{"compound": "monoclinic Sn4S5Se2Te", "space_group": "Cm, no. 8", "system": "neutral vacancy on the S sublattice (site 3 of 4), 24-atom cell", "method": "PBE0@PBE", "calculated largest spacing between adjacent energy levels near the Fermi level [eV]": 1.511, "calculated HOMO-LUMO energy gap ΔEHL [eV]": 1.511}
{"compound": "monoclinic Sb4Se3Te3", "space_group": "C2/m, no. 12", "system": "(010) face, 8.3 Å film", "method": "PBE", "calculated smallest direct gap [eV]": 1.074}
{"compound": "spinel MgIn2O4", "space_group": "Fd-3m", "measured": "a = 8.81 Å (spinel)", "method": "r²SCAN", "cell length a [Å]": 8.952}
{"compound": "cubic Cs2NaFeF6", "space_group": "Fm-3m, no. 225", "system": "(110) face, 6.1 Å film", "method": "PBEsol", "surface energy [J/m^2]": 0.4}
{"compound": "rhombohedral antimony selenide", "system": "freestanding sheet, 3 layers", "measured": "Sb2Se3 (orthorhombic, Pbnm setting, Pnma): ionisation energy 5.13 eV ((100) face, XPS valence band edge and secondary electron cut-off)", "method": "PBE+D3(BJ)", "IP [eV]": 5.1}
{"compound": "trigonal GeSi5", "space_group": "P3m1, no. 156", "system": "(11-20) face, 7.8 Å film, hydrogen-capped", "method": "PBEsol", "surface energy γ relative to the bulk crystal and gas-phase H2 [J/m^2]": 0.192}
{"compound": "monoclinic Hf3Zr3N4O6", "space_group": "Cm, no. 8", "system": "neutral vacancy on the O sublattice (site 2 of 6), 32-atom cell, from the pure elements", "method": "LDA", "remark": "doubtful: it includes the strain energy of another functional's geometry", "E_f [eV]": 7.5}
{"compound": "rhombohedral WSeTe", "space_group": "R3m, no. 160", "system": "freestanding sheet, 2 layers", "method": "LDA", "remark": "doubtful", "CBM depth below vacuum [eV]": 4.7}
{"compound": "Cu3Ni", "space_group": "Pm-3m", "method": "PBE", "density of states within about 0.4 eV of the Fermi energy [states/eV per atom]": 0.549}
{"compound": "Hg2STe", "space_group": "P-4m2", "system": "neutral Hg vacancy, under -0.5% of biaxial strain in the (001) plane, 32-atom cell", "method": "PBE", "remark": "doubtful", "M_tot per cell [μB]": 0.310, "maximum atom-resolved spin moment [μB]": 0.037}
{"compound": "monoclinic Ga5P2As2Sb", "space_group": "Cm, no. 8", "system": "(010) face, 4.0 Å film", "method": "PBE0@PBE", "calculated bandgap energy [eV]": 2.9}
{"compound": "rhombohedral cadmium hafnate", "space_group": "R3c, no. 161", "method": "PBEsol", "density [g/cm^3]": 8.925, "cell length a [Å]": 5.522, "mean interatomic distance between hafnium and its 6 nearest neighbouring atoms [Å]": 2.082}
{"compound": "orthorhombic magnesium germanium phosphide", "space_group": "Pna21, no. 33", "system": "(010) face, 16.3 Å film", "method": "PET-MAD-S 1.6 (machine-learned potential)", "surface energy [J/m^2]": 0.7}
{"compound": "monoclinic Si2CGe", "space_group": "Cm, no. 8", "system": "(010) face, 6.8 Å film", "method": "PET-OMat-S (machine-learned potential)", "surface energy [J/m^2]": 1.1}
{"compound": "trigonal Ge6S3Se2Te", "space_group": "P3m1, no. 156", "system": "Al dopant on a Ge site (site 6 of 6), 5.56% Al", "method": "PBE", "calculated largest spacing between adjacent energy levels near the Fermi level [eV]": 0.311, "calculated HOMO-LUMO energy gap ΔEHL [eV]": 0.000}
{"compound": "cubic TiMo", "space_group": "Pm-3m, no. 221", "system": "Mn dopant on a Mo site, 1 in 16", "method": "PBEsol", "ΔE_sub [eV]": -0.2}
{"compound": "TiSnTe4", "space_group": "Imma", "system": "(110) surface, 8.5 Å film", "method": "PBE", "surface energy [J/m^2]": 0.2}
{"compound": "beta-lead fluoride", "system": "(111) face, 13.6 Å film", "method": "optB88-vdW", "IP [eV]": 6.8}
{"compound": "cubic Si3As4", "space_group": "P-43m, no. 215", "method": "PBE+D3(BJ)", "K0 [GPa]": 64}
{"compound": "silver", "method": "PBE", "density of states within about 0.2 eV of the Fermi energy [states/eV per atom]": 0.276, "mean magnitude of the group velocity on the Fermi surface [10⁵ m/s]": 13.88}
{"compound": "cubic gold", "space_group": "Im-3m, no. 229", "measured": "Au (Fm-3m): volume 16.88 Å³/atom (293 K, diffraction)", "method": "r²SCAN", "atomic volume [Å^3/atom]": 18}
{"compound": "hexagonal WSSe", "space_group": "P-6m2, no. 187", "measured": "WSSe (P3m1): optical gap 1.89 eV (film, 1 layer, 4 K, reflectance contrast and photoluminescence)", "method": "LDA", "calculated largest spacing between adjacent energy levels near the Fermi level [eV]": 0.320, "calculated HOMO-LUMO energy gap ΔEHL [eV]": 0.320}
{"compound": "In2Ga2Te3Se", "system": "freestanding sheet", "method": "PBEsol", "remark": "doubtful", "IP [eV]": 5.4}
{"compound": "monoclinic Sn5S7Se3", "space_group": "Cm, no. 8", "system": "freestanding sheet, 1 layer", "method": "vdW-DF-cx", "CBM depth below vacuum [eV]": 5.3}